Computed values

PBEsol run on BaN2 (space group C2/c) finished: lowest optical phonon frequency at Γ (imaginary shown as negative) = 89.08 cm-1
GFN1-xTB (tight binding) run on TiMoSe4 (space group P-6m2, no. 187) (remark: doubtful: it relaxed to a cell whose proportions differ from the given one's by over 8%) finished: mean atomic volume = 19.8 Å^3/atom
MACE-MPA-0 (machine-learned potential) run on SrZn2O3 (space group Immm, no. 71), (001)-plane biaxial strain: -1.5% finished: mean atomic volume = 12.6 Å^3/atom
r2SCAN run on Na2LiRhCl6 (space group R3, no. 146), uniaxial strain ∥ [0001]: +0.8% finished: mean transverse normal strain = -0.108 %
PBEsol run on Ga5P2As3 (space group Imm2, no. 44) finished: electron band mass = 0.06 m₀
MS-B86bl run on Ta2B (space group R3m) (remark: doubtful: it includes the strain energy of another functional's geometry) finished: ΔEf = -0.27 eV per atom
r2SCAN run on TlTeS (space group P1, no. 1) finished: mean atomic volume = 31.9 Å^3/atom
PBEsol run on BaPtSe6 (space group P-1, no. 2) (remark: doubtful) finished: total (electronic + ionic) dielectric constant = 19.8
PET-OMat-S (machine-learned potential) run on Ti5S4 (space group I4/m) finished: mean atomic volume = 16.6 Å^3/atom
HSE06 run on SnGeSi2O8 (space group Immm, no. 71) finished: calculated min. direct gap = 4.703 eV, reciprocal of the direction-averaged inverse hole effective mass = 1.309 m₀
HSE06 run on GdCuOSe (space group P4/nmm, no. 129), uniaxial strain ∥ [100]: +2.25% finished: net magnetic moment μ = 1.75 μ_B/atom
HSE06 run on monoclinic hafnium oxide, pressure: 4 GPa finished: mean atomic volume = 11.1 Å^3/atom; vs expt.: HfO2 (P21/c) at ambient pressure: volume 11.53 Å³/atom (diffraction)
PBEsol run on Ti3ZnAl2 (space group P4/mmm, no. 123) finished: mean atomic volume = 15.4 Å^3/atom
r2SCAN run on B4Sb3As (space group P-43m, no. 215) finished: mass density = 5.902 g/cc, average distance from each atom to its closest neighbor = 2.180 Å, length of lattice vector a = 5.143 Å, mean interatomic distance between arsenic and its 4 nearest neighbouring atoms = 2.131 Å, mean interatomic distance between antimony and its 4 nearest neighbouring atoms = 2.261 Å
r2SCAN run on half-Heusler ScRhTe (remark: without LO-TO splitting) finished: highest phonon wavenumber at q = 0 (without LO–TO splitting) = 224 cm-1
LDA run on Ta4Ru3Al (space group P4/mmm, no. 123) finished: ΔEf = -0.23 eV per atom
PBEsol run on TiRhAs (space group F-43m, no. 216) finished: lowest optical phonon frequency at Γ (imaginary shown as negative) = 220.6 cm-1, mean high-frequency relative permittivity = 18.57, κl,avg (300 K) = 31.85 W/mK, mean phonon thermal conductivity κph at 300 K, excluding phonon-isotope scattering = 32.28 W/mK, direction-averaged n(0) = 4.309, optical birefringence (extraordinary minus ordinary) = 0.000
SG4 run on LiZn2GaS4 (space group I-42m, no. 121) finished: mean high-frequency relative permittivity = 5.527, direction-averaged n(0) = 2.351, optical birefringence (extraordinary minus ordinary) = 0.031
r2SCAN+D3(BJ) run on H3OI (space group R3m, no. 160) (remark: without LO-TO splitting) finished: highest phonon wavenumber at q = 0 (without LO–TO splitting) = 2967 cm-1
PBEsol run on Li2TlI3 (space group P-4m2, no. 115) finished: lowest optical phonon frequency at Γ (imaginary shown as negative) = 20.11 cm-1, mean high-frequency relative permittivity = 4.464, direction-averaged n(0) = 2.113
PBEsol run on Si4Ge3Sn (space group Cm, no. 8) (remark: without LO-TO splitting) finished: highest phonon wavenumber at q = 0 (without LO–TO splitting) = 489 cm-1
r2SCAN run on ZnIn2SnN4 (space group I-4, no. 82), shear strain of +4.5% between the [100] and [001] directions finished: lowest optical phonon frequency at Γ (imaginary shown as negative) = 127.9 cm-1
N12 run on LiGaSe2 (space group I-42d) finished: θD from elastic constants = 246.7 K
rVV10 run on Hf2ZrSe3Te3 (space group P31m, no. 157) finished: density of states N(E) averaged over approximately EF ± 0.4 eV = 0.257 states/eV per atom, VRH shear modulus G = 19.96 GPa, aggregate Young's modulus Y (VRH) = 49.43 GPa, highest Γ-point phonon frequency of the simulation cell = 205.9 cm-1, ZrSeTe–HfSeTe mixing energy (P3m1 endmembers as reference) = -0.099 meV per atom, Poisson's ratio νH in the Hill approximation = 0.238